Calculated properties

Task: estimate the HISS result for WNi3 in Pm-3m.
Answer: calculated bandgap energy 0.00 eV

Q: What does HISS+SOC give for VZn2Al in P4/mmm (on the lattice of NbZn2Al)?
A: The calculated bandgap energy is 0.00 eV.

Task: estimate the r2SCAN result for Ca3CdF8 (calcium cadmium fluoride) in Pm-3m, No. 221.
Answer: calculated bandgap energy 5.82 eV

Task: estimate the HLE17 result for Hf2CN4 in P-3m1, No. 164.
Answer: calculated bandgap energy 2.71 eV

Q: What does HSE06 give for intermetallic Pd3PtPb4 in Pm, No. 6 (lattice fixed to that of Pd3PtSn4)?
A: The calculated bandgap energy is 0.00 eV.

Task: estimate the HSE06 result for LiCuS (lithium copper sulfide) in P-6m2, No. 187.
Answer: calculated bandgap energy 0.85 eV
As measured, LiCuS (phase not stated) has an optical gap of 2.0 eV (indirect transition assumed, sputtered film, optical transmission and reflection).

Task: estimate the HSE06 result for NbWV4 in F-43m (on the lattice of MnWV4).
Answer: calculated bandgap energy 0.00 eV

Task: estimate the HSE06+D3(BJ) result for ZrPt2SSe5 in P3m1 (+1.5% uniaxial strain along [0001]).
Answer: calculated bandgap energy 0.00 eV

Q: What does r2SCAN give for MgZn3Te4 (magnesium zinc telluride) in P-43m, No. 215?
A: The calculated bandgap energy is 1.89 eV.
When MgZn3Te4 (alloy, F-43m) is measured, the band gap is 2.4 eV (UV-vis-NIR transmittance).

Task: estimate the HSEsol result for intermetallic Sc2ZnAl in P4/mmm, No. 123 (+3% isotropic strain within the (110) plane).
Answer: calculated bandgap energy 0.00 eV

Task: estimate the PBE0@PBE result for zinc-blende aluminum arsenide in F-43m, No. 216 (at 1.5 GPa).
Answer: calculated bandgap energy 2.70 eV
When AlAs (F-43m) at ambient pressure is measured, the band gap is 2.15 eV (300 K).

Task: estimate the HSE06 result for ZnCd3Hg2Se4Te2 in Cm, No. 8.
Answer: calculated bandgap energy 0.36 eV

Q: What does HSE06 give for Zr4SiGe3Te2Se2 in Fmm2, No. 42?
A: The calculated bandgap energy is 0.00 eV.

Task: estimate the HSE06 result for SrTl2Sb2 (strontium thallium antimonide) in R-3m, No. 166.
Answer: calculated bandgap energy 0.00 eV

Q: What does HSE06 give for Ge2SiN4 in Fd-3m, No. 227 (+1% isotropic strain within the (111) plane)?
A: The calculated bandgap energy is 2.90 eV.

Q: What does optB88-vdW give for VMoS4 (vanadium molybdenum sulfide) in Amm2, No. 38 (lattice fixed to that of WMoS4)?
A: The calculated bandgap energy is 0.00 eV.